## cubic AlCu₄ [No. 198], -2% (110) biaxial strain
PET-OMAD-S (machine-learned potential) results
E(ε) − E(0): 6.705 meV/atom
mean in-plane stress (negative in compression): -4.524 GPa

## rhombohedral NiSrH₆ [No. 166]
DSH results
calculated E_g^dir: 4.361 eV
median of the optical transition energies: 7.089 eV

## Ta2MoO8 [Cmm2], +0.8% biaxial strain in the (100) plane
SevenNet-l3i5 (machine-learned potential) results
E(ε) − E(0): 1.823 meV/atom
mean in-plane stress (negative in compression): 2.458 GPa

## monoclinic Cd₃PbS₄ [No. 8]
r2SCAN results
electron band mass: 0.53 m_e

## YRuO3 [Pnma]
WC results
DOS near E_F (about ±0.4 eV): 0.625 states/eV per atom
spin polarisation of the electronic states near the Fermi level: -24.73 %
largest local spin magnetic moment μ_spin: 0.564 Bohr magnetons
measured: ordered moment 0.33 μB (for Ru, 1.7 K, neutron powder diffraction)

## tetragonal Ni₂TaZrSi₄ [No. 99]
r2SCAN results
formation energy from the elements: -0.6 eV per atom

## tetragonal CoScC₂ [No. 129]
PBEsol results
reflectance at 589 nm: 52.25 %
refractive index at a wavelength of 589 nm: 2.819
refractive index at a wavelength of 193 nm: 1.578

## Ni2CoCuIn2 [P3m1], +1.5% biaxial strain in the (0001) plane
PBEsol results
lattice parameter a: 4.286 Å
cell length c: 5.160 Å
calculated density: 9.496 g/cm3
average nearest-neighbor distance: 2.529 Å
minimum first-shell distance around Cu: 2.568 Å
largest Cu–ligand distance in the first coordination shell: 2.961 Å

## monoclinic GaCuBeSe₃ [No. 9], +1% biaxial strain in (001), no Poisson relaxation
r2SCAN results
E(ε) − E(0): 2.152 meV/atom
mean in-plane stress (negative in compression): 1.730 GPa

## orthorhombic In₂Co [No. 70], uniaxial ε_[001] = +1.5%, ε_⊥ = 0
r2SCAN results
average nearest-neighbor distance: 2.666 Å
minimum first-shell distance around Co: 2.661 Å
largest Co–ligand distance in the first coordination shell: 2.750 Å

## tetragonal VHf₂Si₂ [No. 127]
r2SCAN results
mean atomic volume: 16 Å3/atom

## tetragonal Pd₂Pt₅Nb [No. 139]
r2SCAN results
calculated density: 17.21 g/cm3
average nearest-neighbor distance: 2.762 Å
lattice parameter a: 3.973 Å
cell length c: 15.66 Å
avg. NN distance at the Pd site (12 neighbors): 2.821 Å

## orthorhombic La₂ZnMgGe₂ [No. 71]
HSE06 results
DOS near E_F (about ±0.2 eV): 0.415 states/eV per atom
G_H: 41.13 GPa
polycrystalline Young's modulus (Hill): 100.4 GPa
polycrystalline Poisson's ratio ν (Hill average): 0.221
longitudinal wave speed c_L in a polycrystal: 4.435 km s⁻¹
v_t (polycrystal): 2.655 km s⁻¹

## Sc5AlGaN7 [R3m], -0.5% biaxial strain in the (0001) plane
PBEsol results
remark: doubtful: the gap is so narrow that the bands may be crossed or inverted
calculated E_g^dir: 0.904 eV

## Ge3Te4 [R-3m], at 1 GPa
r2SCAN+rVV10 results
remark: doubtful
DOS near E_F (about ±0.2 eV): 0.487 states/eV per atom

## monoclinic Li₂GeSe₃ [No. 8]
r2SCAN results
formation energy from the elements: -0.8 eV per atom

## monoclinic C₂₀H₁₄N₂S₆ [No. 14]
r2SCAN+D3(BJ)-ATM results
mean atomic volume: 12 Å3/atom
measured: volume 12.11 Å³/atom (271 K, diffraction)

## CdZn5SSe5 [P3m1]
r2SCAN0 results
calculated E_gap: 3.3 eV

## willemite-II silicon nitride [No. 220], +1% (001) biaxial strain
GFN1-xTB (tight binding) results
electron band mass: 0.75 m_e
measured: Si3N4 (amorphous): electron mass 0.5 m_e (film, approximate value)

## hexagonal Pt₇Ge₃Si [No. 187]
PBEsol results
DOS near E_F (about ±0.4 eV): 0.407 states/eV per atom

## tetragonal Ga₅NiLa [No. 123]
r2SCAN results
DOS near E_F (about ±0.2 eV): 0.391 states/eV per atom
G_H: 48.04 GPa
polycrystalline Young's modulus (Hill): 120.2 GPa
C11: 160.2 GPa
C12: 36.57 GPa
C13: 42.53 GPa

## Co4Pt5Cd [P4/mmm]
LDA results
remark: doubtful
E_MCA (positive: easy axis, negative: easy plane): 0.066 meV/atom
magnetocrystalline anisotropy energy per unit volume (positive values favor an easy axis): 0.797 MJ/m³

## K2MoF6 [P-3m1]
HSE12s results
net magnetic moment μ: 0.2 μB/atom

## tetragonal GaCo₇ [No. 139]
MACE-MPA-0 (machine-learned potential) results
K_0: 182 GPa

## orthorhombic WYO₄ [No. 65]
r2SCAN results
formation energy from the elements: -2.8 eV per atom

## rhombohedral RhLa₂CaO₆ [No. 148]
PBEsol results
calculated density: 6.422 g/cm3
average nearest-neighbor distance: 2.088 Å
lattice parameter a: 5.868 Å
cell length c: 13.44 Å
avg. NN distance at the Rh site (6 neighbors): 1.986 Å

## monoclinic C₃H₃BrN₂S₃ [No. 11], -1% (001) biaxial strain
rVV10 results
hole effective mass (harmonic mean over directions): 2.375 m_e
E(ε) − E(0): 0.349 meV/atom
mean in-plane stress (negative in compression): -0.347 GPa

## rhombohedral SrB₂S₄ [No. 148], +1% (0001) biaxial strain
TASK results
calculated E_g^dir: 4.044 eV

## triclinic C₁₀H₁₂N₂O₄ [No. 2]
r2SCAN+D3(BJ) results
mean atomic volume: 9 Å3/atom
measured: volume 9.23 Å³/atom (294 K, diffraction)

## C18H18Cl2N2O2 [P-1], -2% biaxial strain in the (010) plane
rVV10 results
calculated E_g^dir: 2.749 eV

## monoclinic SnZnY₂O₆ [No. 12], constrained to the Y₂ZnPtO₆ lattice
PBEsol results
remark: doubtful
hole effective mass (harmonic mean over directions): 0.935 m_e

## Hg5STe4 [Imm2], +3% biaxial strain in the (010) plane, other dimensions held
r2SCAN results
average nearest-neighbor distance: 2.780 Å
minimum first-shell distance around Hg: 2.621 Å
largest Hg–ligand distance in the first coordination shell: 2.919 Å